Computed values

AlB2N3 in Imm2 was studied in PBEsol, where its computed VBM–CBM gap equals 2.88 eV.
PdAu5 in Cmmm was studied in PET-OMat-S (machine-learned potential), where its lowest optical phonon frequency at Γ (imaginary shown as negative) equals 68.18 cm⁻¹.
CsO4I in F-43m was studied in SevenNet-l3i5 (machine-learned potential), where its formation energy per atom equals -0.67 eV/atom.
ScIn3Se6 in R3 was studied in PBEsol (remark: doubtful), where its mean high-frequency relative permittivity equals 12.68 and its long-wavelength index of refraction (isotropic average) equals 3.561.
Within HSE06, SrHfO3 in Cmcm (+3% biaxial strain in the (010) plane) is found to have a computed VBM–CBM gap of 5.29 eV. Experimentally, unstrained SrHfO3 (cubic perovskite, Pm-3m) has a band gap of 6.1 eV.
ordered MgS0.2Se0.8 in I4/mmm (-0.75% biaxial strain in the (001) plane) was studied in HSE06, where its computed E_g^dir equals 3.083 eV.
Rb2NaP in P63/mmc (-0.75% biaxial strain in the (0001) plane) was studied in HSE06, where its lowest optical phonon frequency at Γ (imaginary shown as negative) equals 47.59 cm⁻¹.
ZrMnCoSi in F-43m was studied in PBEsol, where its volume per atom equals 12.8 Å^3/atom.
Within r2SCAN, TiZrGe2Si2 in F222 is found to have a bulk resistivity at room temperature of 15.9 micro-ohm cm.
ScTaGa in P4/nmm was studied in HSE06, where its volume per atom equals 19.5 Å^3/atom.
Within AM05, ordered Cd0.5Hg0.5S in R3m is found to have a computed VBM–CBM gap of 0.18 eV.
ScSbNi2O6 in R3 was studied in LDA (remark: not the ground state), where its maximum site-projected spin moment equals 1.526 μB. As measured, it has an ordered moment of 1.72 μB (for Ni, 4 K, neutron powder diffraction).